IrRhZnSn (space group F-43m); HSE; average DOS within approximately ±0.2 eV of the Fermi level 0.364 states/eV per atom; average Fermi velocity 4.963 10⁵ m/s
monoclinic Mg₃Ag₂Ga₉ (space group No. 12), point defect Pb_Ag, 1 in 4; GGA-PBEsol; average DOS within approximately ±0.4 eV of the Fermi level 0.345 states/eV per atom
tetragonal ScCoIn₅ (space group No. 123), point defect Fe_Co, 1 in 4; r²SCAN (remark: doubtful); unit-cell edge length a 4.500 Å; unit-cell parameter c 7.316 Å; average distance from the dopant site to its 8 nearest neighbors 2.703 Å; change in cell volume per atom 1.102 %
tetragonal Ni₂B (space group No. 139); MACE-MPA-0 (machine-learned potential); volume 9 Å³ per atom; vs measured: Ni2B (I4/mcm): volume 8.82 Å³/atom (diffraction)
rock salt InSe; r²SCAN-L; average DOS within approximately ±0.4 eV of the Fermi level 0.443 states/eV per atom
orthorhombic TaWMo₂ (space group No. 44); SevenNet-l3i5 (machine-learned potential); bulk modulus K 270 GPa
tetragonal YCo₉Si₂ (space group No. 141); PBEsol+DMFT; largest long-lived d-shell local moment in the paramagnetic state 0.464 μB; largest instantaneous d-shell magnetic moment 1.477 μB
tetragonal MoAl(100) surface (space group No. 129), 4.8 Å film; WC; average DOS within approximately ±0.2 eV of the Fermi level 0.848 states/eV per atom
tetragonal CaZn₃Ga (space group No. 107); HSE; average DOS within approximately ±0.2 eV of the Fermi level 0.348 states/eV per atom
Ag3Sn (space group I4/mmm), Zn substituting for Ag (site 1 of 2), 1 in 24; r²SCAN+SOC; average DOS within approximately ±0.4 eV of the Fermi level 0.283 states/eV per atom
okayamalite (Ca₂B₂SiO₇), point defect Y_Ca, 1 in 8; HSE; unit-cell edge length a 7.105 Å; unit-cell parameter c 4.853 Å; average distance from the dopant site to its 8 nearest neighbors 2.468 Å; change in cell volume per atom 0.986 %
Pt2Se3Te (space group P2/m), neutral Se vacancy (site 3 of 3), 24-atom cell, from the pure elements; optB86b-vdW (remark: doubtful: it includes the strain energy of another functional's geometry); energy of formation 1.9 eV
Ba3BiAsS8 (space group P3m1); r²SCAN; hole conductivity effective mass (directional harmonic mean) 0.887 m_e
Ni2SeTe2 (space group P-1); BLYP; average DOS within approximately ±0.2 eV of the Fermi level 0.667 states/eV per atom
ScBi4SbTe9 (space group Cm), sheet, 2 layers; HSE06+D3(BJ); theoretical E_g 1.1 eV
ScMn2Ga4 (space group I4/mmm), Hf substituting for Sc, 1 in 4; PBEsol+DMFT; largest long-lived d-shell local moment in the paramagnetic state 2.045 μB; largest instantaneous d-shell magnetic moment 2.710 μB
orthorhombic SrO₂(110) surface (space group No. 71), 9.1 Å film; PBEsol+D3(BJ); conduction band minimum below the vacuum level 1.4 eV
tetragonal Co₅Se₈ (space group No. 119), point defect Vac_Se⁰ (3-fold site), 26-atom cell; r²SCAN+rVV10; average DOS within approximately ±0.4 eV of the Fermi level 0.654 states/eV per atom
monoclinic ordered Hf₀.₇₅Zr₀.₂₅S₁.₂₅Te₀.₇₅ (space group No. 6), point defect Vac_S⁰ (site 3 of 5), 24-atom cell; r²SCAN+D3(BJ) (remark: doubtful: the moment doesn't fit the electron count, so bands are partly filled on this k-mesh); theoretical gap between the highest occupied and lowest unoccupied levels 0.000 eV
triclinic Nb₅C₂ (space group No. 2); r²SCAN; average DOS within approximately ±0.4 eV of the Fermi level 0.585 states/eV per atom
orthorhombic WTiO₄(100) surface (space group No. 18), 4.6 Å film; HSE (remark: doubtful: this k-mesh is coarse for a metal); IP 6.3 eV
wolframite-type NiMoO₄(001) surface, 7.3 Å film; GGA-PBEsol (remark: not the ground state); max. atomic spin moment m_s 1.470 μB
triclinic ordered Cd₀.₅Hg₀.₂₅Zn₀.₂₅Te (space group No. 1); r²SCANh; theoretical E_g 1.2 eV
Hf4RuRh3 (space group I4/mmm), (100) surface, 6.8 Å film; GGA-PBEsol; average DOS within approximately ±0.2 eV of the Fermi level 0.741 states/eV per atom
monoclinic Y₂Ag₂Ga₃ (space group No. 12); r²SCAN+D3(BJ)-ATM+SOC; formation energy per atom -0.5 eV atom⁻¹
tetragonal Rh₃Al (space group No. 127), point defect Pb_Al, 1 in 8; r²SCAN; unit-cell edge length a 5.216 Å; unit-cell parameter c 4.110 Å; average distance from the dopant site to its 8 nearest neighbors 2.672 Å; change in cell volume per atom 2.222 %
orthorhombic KTlCu₂Cl₄(010) surface (space group No. 23), 14.7 Å film; HSE; conduction band minimum below the vacuum level 2.7 eV
Y4PSe2S (space group P2/m), Sb substituting for P, 1 in 4; r²SCAN; average DOS within approximately ±0.4 eV of the Fermi level 0.377 states/eV per atom
monoclinic Ti₂Pt₃S₅Se₅ (space group No. 8), sheet, 1 layer; r²SCAN (remark: doubtful: it includes the strain energy of another functional's geometry); formation energy per atom -0.8 eV atom⁻¹
monoclinic Sr₂Bi₂O₅ (space group No. 11), point defect Zn_Bi (site 2 of 2), 1 in 8; GGA-PBEsol; M_tot per cell 0.995 μB; max. atomic spin moment m_s 0.291 μB
InAl3BAs5 (space group R3m), (11-20) surface, 5.9 Å film; r²SCAN; surface energy per unit area 0.6 J/m²
L10 CoNi(110) surface, 8.6 Å film; r²SCAN; net magnetic moment μ 1.3 Bohr magnetons per atom